First-principles data

- scheelite-type scandium orthovanadate, Bi replacing Sc, on 1 of 8 sublattice sites: r2SCAN substitution energy 6.53 eV
- monoclinic Mg$_{4}$Zn$_{4}$S$_{7}$Se (Pm), neutral Zn vacancy (site 4 of 4), 32-site supercell: HSE06 computed widest gap near the Fermi level 1.767 eV, computed gap between filled and empty levels 0.992 eV, net spin moment of the cell 2 μB, largest spin moment on one atom 0.511 μB
- rhombohedral CsNaPb$_{2}$Br$_{6}$ (R3), neutral Br-on-Pb antisite (site 1 of 2), pure-element reservoirs, 40-atom supercell: LDA (remark: doubtful: it includes the strain energy of another functional's geometry) formation energy 2.82 eV
- orthorhombic Sc$_{3}$SeS$_{2}$(001) surface (Immm), 5.6 Å thick film: HSE06 work function 2.65 eV
- tetragonal Ni$_{3}$Ga$_{2}$Al(110) surface (P4/mmm), 4.0 Å thick film: HSE06 computed band gap 0.00 eV
- trigonal Pt$_{2}$Pd$_{7}$ (P-31m), neutral Pt vacancy, 27-site supercell: r2SCAN mean outward shift of the defect site's first shell of neighbours -0.051 Å, largest shift of a host atom 0.075 Å
- monoclinic AuAsTe(100) surface (C2/m), 11.5 Å thick film: vdW-DF3-opt1 (remark: doubtful: it includes the strain energy of another functional's geometry) surface energy 0.59 J/m²
- triclinic Ag$_{8}$Cu(010) surface (P-1), 9.7 Å thick film: HSE06 computed band gap 0.00 eV
- tetragonal Hf$_{5}$CoZn$_{4}$(110) surface (P4/mmm), 4.6 Å thick film: HSE06 computed band gap 0.00 eV
- Hf2Zr2SnS10 (C2/m): LDA hole mass (harmonic mean over directions) 0.864 m_e
- monoclinic NiCu$_{2}$Al$_{2}$(010) surface (Cm), 5.3 Å thick film: MACE-MPA-0 (machine-learned potential) surface energy 1.61 J/m²
- stannite-type AZTS: vdW-DF-cx bulk modulus 63 GPa
- MgCdZnSe3 (P63mc), (10-10) surface, 7.2 Å film: r2SCAN computed band gap 2.20 eV
- CsCdAs (P4/nmm): PET-OMAD-S (machine-learned potential) elastic constant C44 10.23 GPa, Poisson's ratio (Hill average) 0.228, longitudinal speed of sound in a polycrystal 2.550 km/s, transverse speed of sound in a polycrystal 1.514 km/s, elastic Debye temperature 159.7 K
- TaMoNiAl (F-43m): HLE17 (remark: doubtful: the average over energy may be far from the value at the Fermi level itself, and can even change the other way) density of states within about 0.4 eV of the Fermi level 0.662 states/eV per atom
- rhombohedral La$_{2}$Co$_{2}$Si (R-3m), neutral interstitial La, 35-site supercell: HSE06 density of states within about 0.4 eV of the Fermi level 0.695 states/eV per atom
- orthorhombic Mg$_{2}$Zn$_{3}$S$_{4}$Se(100) surface (Imm2), 7.8 Å thick film: HISS computed band gap 3.97 eV
- MgBi4O8 (P-1), neutral Bi vacancy (site 1 of 3), 26-atom cell: LDA (remark: doubtful) computed widest gap near the Fermi level 0.883 eV
- rhombohedral HfTi$_{3}$C$_{2}$N$_{2}$ (R3m): HSE12 density of states within about 0.2 eV of the Fermi level 0.234 states/eV per atom
- orthorhombic Ni$_{3}$Cu (Pmm2), Co replacing Ni (site 1 of 3), on 1 of 24 sublattice sites: r2SCAN substitution energy 0.11 eV
- orthorhombic Ta$_{3}$B$_{4}$ (Immm), Mo replacing Ta (12-fold site), on 1 of 15 sublattice sites: r2SCAN density of states within about 0.4 eV of the Fermi level 0.273 states/eV per atom
- cubic NaLi$_{7}$ (Im-3m): r2SCAN bulk modulus 12 GPa
- Ru3RhPt (P3m1): PET-MAD-S 1.6 (machine-learned potential) bulk modulus 270 GPa
- tetragonal TaNi$_{2}$Al$_{3}$(110) surface (P4/mmm), 4.0 Å thick film: r2SCAN mean distance to the nearest neighbour 2.465 Å, distance between the film's outermost nuclei 2.234 Å, shortest distance between two atoms 2.414 Å
- monoclinic Au$_{4}$Ag$_{3}$In$_{2}$ (C2/m): optB88-vdW density of states within about 0.4 eV of the Fermi level 0.307 states/eV per atom
- keatite (silicon(IV) oxide) (P4$_{3}$2$_{1}$2), B replacing Si (site 1 of 2), on 1 of 12 sublattice sites: PBEsol+D3(BJ) (remark: doubtful: it includes the strain energy of another functional's geometry) substitution energy 3.67 eV
- Ba2CaGeTe4 (P2/m): PBE0-1/3 computed band gap 3.36 eV
- wolframite-type gallium orthotantalate, C replacing O (next to 2 Ga and 1 Ta), 6.25% C doping: r2SCAN computed widest gap near the Fermi level 2.451 eV, computed gap between filled and empty levels 2.451 eV; vs experimental value: undoped GaTaO4 (P2/c): band gap = 4.61 eV (powder, diffuse reflectance)
- stannite copper cadmium germanium sulfide(100) surface, 8.2 Å thick film: SG4 computed band gap 0.58 eV; vs experimental value: bulk Cu2CdGeS4 (Pmn21): band gap = 2.04 eV (powder, external quantum efficiency edge)
- trigonal LiSrCrF$_{6}$ (P312), neutral F vacancy, 27-site supercell: r2SCAN computed widest gap near the Fermi level 1.652 eV, computed gap between filled and empty levels 1.652 eV
- tetragonal Ti$_{2}$WAl (P4/mmm), neutral Al-on-W antisite, pure-element reservoirs, 32-atom supercell: HSE06 (remark: doubtful: it includes the strain energy of another functional's geometry) formation energy -0.77 eV
- Ta3In, (110) film, about 7 Å thick: r2SCAN density of states within about 0.2 eV of the Fermi level 0.833 states/eV per atom